First-principles data

We ran HSE06+D3(BJ) on Sc$_3$VO$_4$Br$_4$ in Fmm2 and found that its maximum atom-resolved spin moment is 1.654 Bohr magnetons.
When L12 MnNi$_3$ (-1% strain applied along the [001] axis) is calculated with HISS, the maximum atom-resolved spin moment is 4.060 Bohr magnetons. In experiments on unstrained MnNi3 (Cu3Au type, ordered, Pm-3m), the ordered moment is 3.18 μB (for Mn, 298 K, neutron diffraction).
We ran r2SCAN on TiMnO$_3$-I (remark: not the ground state) and found that its maximum atom-resolved spin moment is 4.258 Bohr magnetons. When it is measured, the ordered moment is 4.529 μB (for Mn, 5 K, neutron powder diffraction).
When LiCrO$_2$ (lithium chromium oxide) in Cmcm is calculated with DD-r2SCANH, the maximum atom-resolved spin moment is 2.562 Bohr magnetons. In the lab, LiCrO2 (R-3m) shows an ordered moment of 2.68 μB (for Cr, give or take 0.13).
When LaFeF6 in Fm-3m (-0.8% biaxial strain in the (110) plane) is calculated with r2SCAN, the maximum atom-resolved spin moment is 4.189 Bohr magnetons, the strain energy per atom is 0.946 meV/atom and the mean in-plane stress (negative in compression) is -0.989 GPa.
We ran LDA on MoO$_2$ (molybdenum dioxide) in Fm-3m and found that its maximum atom-resolved spin moment is 1.460 Bohr magnetons.
We ran sX-LDA on RuAlCl6 in R-3m (-2% uniaxial strain along [0001]) (remark: not the ground state) and found that its maximum atom-resolved spin moment is 0.973 Bohr magnetons.
We ran r2SCAN+rVV10 on MnHfF$_6$ in R-3 (at the lattice parameters of MnTiF$_6$) and found that its maximum atom-resolved spin moment is 4.403 Bohr magnetons.